DFT results

[TASK] cubic xenon (Xe) (space group Im3̄m, cubic), at 2 GPa: electron effective mass m* = 0.52 m_e
[LDA] trigonal chromium thiochloride (CrSCl) (space group P3m1, trigonal): largest on-site spin moment = 2.686 Bohr magnetons, E_MAE (easy axis > 0) = 0.023 meV/atom, magnetocrystalline anisotropy energy per unit volume (positive values favor an easy axis) = 0.209 MJ/m³, μ_orb of the most magnetic element = -0.021 Bohr magnetons
[HSE06] tetragonal Ta₂Sn (space group I4/mmm, tetragonal): ΔH_f = -0.10 eV per atom
[GFN1-xTB (tight binding)] orthorhombic Al₄GaNP₄ (space group Imm2, orthorhombic), +2% uniaxial strain along [001]: V/N = 19.9 Å^3/atom
[SCAN] orthorhombic GaAlPSb (space group Pmc2₁, orthorhombic): directionally averaged hole effective mass (harmonic mean) = 0.218 m_e
[BLYP+D3] triclinic C₄H₅N₃O₂ (space group P1, triclinic), at 8 GPa (remark: doubtful): electron effective mass m* = 2.15 m_e
[SevenNet-l3i5 (machine-learned potential)] EuIr2Sb2 (space group I4/mmm) (remark: without LO-TO splitting): highest-frequency Γ mode without LO–TO splitting = 192 cm⁻¹
[r²SCAN] monoclinic Hg₃Pb₂S₂Te₃ (space group Cm, monoclinic): average nearest-neighbor distance at the 4-coordinate Pb site = 3.059 Å
[r²SCAN] rhombohedral NaLiCa₂Br₆ (space group R3, rhombohedral): ΔH_f = -2.20 eV per atom
[r²SCAN] gamma-Ti3O5 (space group C2/c): shortest bond length from O to its first coordination sphere = 1.884 Å, longest O bond length in the first coordination shell = 2.166 Å
[r²SCAN] monoclinic Ag₂Cr₂SnS₆ (space group C2/c, monoclinic): electron effective mass m* = 0.80 m_e
[MS-PBEl] orthorhombic AuAg₂ (space group Immm, orthorhombic): ΔH_f = -0.06 eV per atom
[r2SCAN+rVV10] trigonal GeAs₄S₇ (space group P3̄m1, trigonal): D_calc = 4.102 g/cm3, mean nearest-neighbour distance = 2.540 Å, cell parameter a = 3.634 Å, c = 21.12 Å, average nearest-neighbor distance at the 6-coordinate As site = 2.591 Å
[SevenNet-0 (machine-learned potential)] A-type diterbium trioxide, +1% biaxial strain in the (0001) plane: V/N = 14.1 Å^3/atom; vs experiment: unstrained Tb2O3 (C2/m): volume = 14.19 Å³/atom (diffraction)
[r²SCAN] tetragonal Sr₂Au₃ZnGa₄ (space group P4̄m2, tetragonal): V/N = 21.1 Å^3/atom
[HLE17] rhombohedral tungsten(VI) chloride (WCl₆) (space group R3̄, rhombohedral), at 6 GPa: calculated direct gap E_g,dir = 1.486 eV
[rev-vdW-DF2] trigonal W₂Mo₂Se₃Te₅ (space group P3m1, trigonal), -4.5% biaxial strain in the (0001) plane, other dimensions held: strain energy per atom = 60.43 meV/atom, average in-plane normal stress (+ tensile, − compressive) = -10.07 GPa
[PBEsol] tetragonal NaLiZnTe₂ (space group I4̄m2, tetragonal) (remark: doubtful): one-third of the trace of the high-frequency dielectric tensor = 7.248, n_∞ (orientational average) = 2.692
[r²SCAN] monoclinic K₂HfCu₂S₄ (space group C2/m, monoclinic) (remark: doubtful: the gap is so narrow that the bands may be inverted): electron effective mass m* = 0.48 m_e
[LDA] trigonal MgHg₅SeTe₅ (space group P3m1, trigonal), -2.25% uniaxial strain along [1-100]: strain energy per atom = 1.938 meV/atom, uniaxial tensile stress (negative in compression) = -0.856 GPa
[PBEsol] CrRhNi6 (space group P4/mmm): V/N = 10.9 Å^3/atom
[PBEsol] orthorhombic Sn₂Cd₂S₃Se (space group Pmm2, orthorhombic): ΔH_f = -0.32 eV per atom
[r²SCAN] tetragonal Hf₈NiGe₃ (space group P422, tetragonal), +4.5% shear strain between [100] and [001]: density of states within about 0.4 eV of the Fermi energy = 0.735 states/eV per atom, strain energy per atom = 9.755 meV/atom, shear stress component = 3.782 GPa
[HSE06] BaYFeNiO5 (space group P4mm) (remark: doubtful): largest on-site spin moment = 4.126 Bohr magnetons